DFT results

Calculations on ordered Sn0.6Ge0.3Si0.1 (space group R3m, rhombohedral) (+1.6% biaxial strain in the (0001) plane) with MACE-MPA-0 (machine-learned potential) yield a V/N of 30.7 A^3/atom. With WC, we obtain for CoCuAl2 (space group P4/mmm, tetragonal) a V/N of 12.2 A^3/atom. With MACE-MPA-0 (machine-learned potential), we obtain for In3Li5O4 (space group Cm) a V/N of 14.8 A^3/atom. With PBE+D3(BJ), we obtain for BaBiS2F (space group P4/nmm, tetragonal) a V/N of 24.5 A^3/atom. With PBEsol, we obtain for Ta (space group Im-3m) a V/N of 17.7 A^3/atom. In experiments on it, the volume is 18.01 Å³/atom (diffraction). With SevenNet-l3i5 (machine-learned potential), we obtain for Na2GaAlO4 (space group P-3m1) a V/N of 12.1 A^3/atom. With PBEsol, we obtain for cubic double perovskite Sr2CrReO6 (-1.2% biaxial strain in the (111) plane) (remark: doubtful) a V/N of 11.6 A^3/atom. Calculations on In3Al3P4As2 (space group Cm) with PET-OMAD-S (machine-learned potential) yield a V/N of 23.7 A^3/atom. Calculations on monoclinic ZrO2 (space group P21/c) (-3% biaxial strain in the (001) plane) with rigid-ion Morse (force field) yield a V/N of 11.5 A^3/atom. Experiment gives unstrained ZrO2 (P21/c) a volume of 11.73 Å³/atom (298 K, diffraction). Calculations on PdRu (space group P4/mmm) with PET-OMat-S (machine-learned potential) yield a V/N of 14.4 A^3/atom. Calculations on Rb2PbO3 (space group Cmc2_1, orthorhombic) (-3% biaxial strain in the (001) plane) with PET-MAD-S 1.6 (machine-learned potential) yield a V/N of 19.6 A^3/atom. As measured, unstrained Rb2PbO3 (Cmc21) has a volume of 20.34 Å³/atom (diffraction). With PET-MAD-S 1.6 (machine-learned potential), we obtain for MgAl2As2 (space group R-3m) a V/N of 21.5 A^3/atom. With PBE, we obtain for MgCo2O4 (space group Pmmn, orthorhombic) (-3.6% biaxial strain in the (100) plane) a V/N of 9.3 A^3/atom. Calculations on Sm2ZnVO6 (space group P4/mmm, tetragonal) with PET-OMat-S (machine-learned potential) yield a V/N of 11.9 A^3/atom. Calculations on Ni2Cu5 (space group R-3m) (+2.4% biaxial strain in the (0001) plane) with MEAM (force field) yield a V/N of 11.9 A^3/atom. With PET-OMAD-S (machine-learned potential), we obtain for TaVP2 (space group C2, monoclinic) a V/N of 14.3 A^3/atom. Calculations on TiSiC2 (space group P6_3mc, hexagonal) with MACE-MPA-0 (machine-learned potential) yield a V/N of 11.6 A^3/atom. With PBEsol, we obtain for CsCl-type CsI (space group Pm-3m) (-2.4% biaxial strain in the (110) plane) a V/N of 45.9 A^3/atom. When unstrained CsI (Pm-3m) is measured, the volume is 47.62 Å³/atom (diffraction). With rigid-ion Morse (force field), we obtain for BaSiO3 (space group Amm2, orthorhombic) (-2% biaxial strain in the (001) plane) a V/N of 13.0 A^3/atom. Calculations on LiPdGaF6 (space group P-31c) (-1% biaxial strain in the (0001) plane) with PET-OMat-S (machine-learned potential) yield a V/N of 11.8 A^3/atom. Calculations on rhombohedral AlBiO3 (space group R3c, rhombohedral) with PBEsol yield a V/N of 11.0 A^3/atom. With LDA, we obtain for LaYO3 (space group P-3m1, trigonal) (+0.8% biaxial strain in the (0001) plane) a V/N of 14.3 A^3/atom. With WC, we obtain for TaAl (space group P-6m2, hexagonal) a V/N of 16.9 A^3/atom. With LDA, we obtain for WGeSiO6 (space group P2, monoclinic) (at 6 GPa) a V/N of 13.2 A^3/atom.